Computed values

[DFT (PBE)] KNbO3 in R-3: volume per atom = 16 Å³ per atom; vs observed: KNbO3 (P4mm): volume = 12.98 Å³/atom (diffraction)
[PBE+U] Ga4Eu3Si6 in P-3m1, #164: volume per atom = 22 Å³ per atom
[DFT (PBE)] Sn2CuAu in P-3m1, #164, under biaxial strain of +0.8% in the (0001) plane: volume per atom = 22 Å³ per atom
[PET-OMat-S (machine-learned potential)] PtCoTi2Zr2 in C2/m, #12, under biaxial strain of +2% in the (100) plane: volume per atom = 18 Å³ per atom
[SevenNet-0 (machine-learned potential)] Al4AgMn in I4/mmm, #139: volume per atom = 17 Å³ per atom
[PET-OMat-S (machine-learned potential)] RhCuAl4 in P4/mmm: volume per atom = 17 Å³ per atom
[vdW-DF-cx] Sn2Au2CuAg in Immm, #71 (remark: doubtful: it relaxed to a cell whose proportions differ from the given one's by over 8%): volume per atom = 19 Å³ per atom
[MACE-MPA-0+D3(BJ) (machine-learned potential)] Nb2Pd3Se8 in Pbam, #55, under biaxial strain of -3.6% in the (010) plane: volume per atom = 21 Å³ per atom
[rev-vdW-DF2] ReMoSe4 in Cm, #8: volume per atom = 20 Å³ per atom
[PBE+U] CrPdAgF6 in P-31c, #163: volume per atom = 14 Å³ per atom
[DFT (PBEsol)] Sn5SSe2Te2 in Imm2, #44, under biaxial strain of +3% in the (100) plane: volume per atom = 29 Å³ per atom
[MACE-MPA-0 (machine-learned potential)] SnSi5C6 in R3, #146, under biaxial strain of +0.8% in the (0001) plane: volume per atom = 12 Å³ per atom
[DFT (PBE)] Ti2LaKO6 in Pmm2, #25: volume per atom = 12 Å³ per atom
[DFT (LDA)] TaWSiN in Pmm2, #25: volume per atom = 13 Å³ per atom
[CHGNet 0.3.0 (machine-learned potential)] GeSi2O6 in C222, #21, under biaxial strain of +1.2% in the (001) plane: volume per atom = 15 Å³ per atom
[DFT (r2SCAN)] Sb2S2Te in I4/mmm, at 4 GPa: volume per atom = 24 Å³ per atom